First-principles data

[GGA-PBEsol] AuGa3 (space group Pm-3n) (remark: doubtful): D(E) averaged from about 0.2 eV below to about 0.2 eV above EF = 0.410 states/eV per atom
[GGA-PBEsol] Mg2STe (space group P3m1): C33 = 67.72 GPa, C44 = 10.65 GPa, ν (Hill average) = 0.363, longitudinal wave velocity of the polycrystalline aggregate = 4.435 km/s, transverse elastic wave velocity in the polycrystal = 2.058 km/s, elastic-constant Debye temperature TD = 228.6 K
[DFT-LDA] cristobalite-like GeSe2 (space group I-42d), -1.6% uniaxial strain along [100]: orientationally averaged effective hole mass (harmonic average) = 0.362 m_0
[PET-OMat-S (machine-learned potential)] Al2Ga3InN6 (space group Cm), biaxially strained by -1.5% in the (010) plane: strain energy = 5.936 meV/atom, mean in-plane normal stress in the tension-positive convention = -5.267 GPa
[SevenNet-0 (machine-learned potential)] CaCdMg2Te4 (space group Cm): V/N = 37 Å³ per atom
[GGA-PBEsol] β-elemental tantalum (space group P42/mnm), uniaxially strained by -2% along [001]: V/N = 18 Å³ per atom; vs lab value: unstrained Ta (P-421m): volume 18.41 Å³/atom (diffraction)
[r²SCAN+rVV10] W3MoGeSi7 (space group Pmm2): D(E) averaged from about 0.4 eV below to about 0.4 eV above EF = 0.106 states/eV per atom
[PBE+D3(BJ)] W2Se3Te (space group P3m1): V/N = 21 Å³ per atom
[HSE03] Y2O2Se (yttrium oxyselenide) (space group P-3m1), using the La2O2Se cell parameters: computed minimum vertical band gap = 2.616 eV
[GGA-PBEsol] TaNbO4 (space group Cmmm) (remark: doubtful: it includes the strain energy of another functional's geometry): E_f = -2.6 eV per atom
[PET-OMAD-S (machine-learned potential)] MoS6W (space group P4/mmm): Hill shear modulus = 33.96 GPa, isotropic Young's modulus in the Voigt–Reuss–Hill (VRH) scheme = 91.18 GPa, C11 = 216.1 GPa, C12 = 37.00 GPa, C13 = 37.49 GPa, C33 = 211.0 GPa
[GGA-PBE] AsCl2Cu3P2 (space group Fmm2): D(E) averaged from about 0.2 eV below to about 0.2 eV above EF = 0.438 states/eV per atom
[GGA-PBEsol] ZrNF (zirconium nitride fluoride) (space group F-43m), uniaxially strained by -0.5% along [001]: strain energy = 0.431 meV/atom, uniaxial tensile stress (negative in compression) = -2.008 GPa
[RPBE] Ag3Co3Ga2 (space group Pmmm): net magnetization = 0.5 Bohr magnetons per atom
[r²SCAN+rVV10] Mo2S7SeV2 (space group P3m1): net magnetization = 0.2 Bohr magnetons per atom
[GGA-PBE] RbRu2Ge2 (space group Fddd): V/N = 22 Å³ per atom
[PBE+U] F12FeP2 (space group I-42d): cell length a = 7.382 Å, c-axis lattice parameter = 14.86 Å
[PBE+U] BiMnMoO6 (space group C2): computed E_CBM − E_VBM over the mesh k-points only (may exceed the true Eg, taken as 0 if below 0.1 eV) = 0.44 eV
[Stillinger-Weber (force field)] CdS (cadmium monosulfide) (space group P63mc), biaxially strained by +1% in the (10-10) plane: V/N = 25 Å³ per atom; vs lab value: unstrained CdS (F-43m): volume 24.81 Å³/atom (diffraction)
[PBEsol0] CLi (space group Immm), uniaxially strained by +3% along [001]: computed minimum vertical band gap = 5.249 eV
[GFN1-xTB (tight binding)] SnSi3C2Ge2 (space group Cm), -2% uniaxial strain along [100]: computed Eg = 0.0 eV
[GGA-PBE] InO6Sc2Y (space group R32): computed minimum vertical band gap = 2.292 eV
[GGA-PBE] SnGe2Si2 (space group R3m), at 1 GPa: V/N = 24 Å³ per atom
[GGA-PBE] Cr2Cs6O5 (space group Cm): shortest Cr–neighbor distance in the first coordination shell = 1.786 Å, longest Cr bond length in the first coordination shell = 1.854 Å
[r²SCAN] MgAl3 (space group Cmmm), +3% biaxial strain in the (001) plane, other dimensions held (remark: doubtful): strain energy = 14.88 meV/atom
[GGA-PBE] Ag4ErRe (space group F-43m): D(E) averaged from about 0.2 eV below to about 0.2 eV above EF = 3.080 states/eV per atom, spin polarization around the Fermi energy = -83.26 %, largest local spin magnetic moment μ_spin = 2.495 Bohr magnetons
[r²SCAN] RhRu2 (space group Cmcm), biaxially strained by -3% in the (100) plane: D(E) averaged from about 0.2 eV below to about 0.2 eV above EF = 0.789 states/eV per atom, strain energy = 54.12 meV/atom, mean in-plane normal stress in the tension-positive convention = -21.59 GPa
[GGA-PBE] LaMg2NbO6 (space group Fm-3m): computed minimum vertical band gap = 0.299 eV
[GGA-PBEsol] BaMo2O6Sr (space group P4/mmm), biaxially strained by -1.2% in the (001) plane: strain component in the direction normal to (001) = 0.611 %
[r²SCAN+rVV10] CoSn8Y2 (space group P4/mmm): computed Eg = 0.0 eV
[r²SCAN] CaVO3 (space group Pm-3m), on the lattice of CaSnO3: net magnetization = 0.2 Bohr magnetons per atom
[GGA-PBEsol] Au2COSn (space group Amm2): V/N = 16 Å³ per atom